First-principles data

| Crystal | Symmetry | Method | Volume [Å³ per atom] | lab value |
|---|---|---|---|---|
| V5B2Sb | I4/mcm | r²SCAN | 12 | - |
| K2BiInBr6 | R3 | r²SCAN+rVV10 | 38 | - |
| VO2 | P-1 | r²SCAN+U | 12 | VO2 (P21/c): volume 9.84 Å³/atom (diffraction) |
| Ba2PtSbN | P4/mmm | r²SCAN+rVV10 | 27 | - |